DFT results

At the LAK level, AgIn2 in Fm-3m shows a ΔHf of -0.02 eV per atom.
According to rigid-ion Morse (force field), TiO2 (anatase) (4 GPa) has a volume of 11.2 A^3/atom. In experiments on TiO2 (I41/amd) at ambient pressure, the volume is 12.01 Å³/atom (diffraction).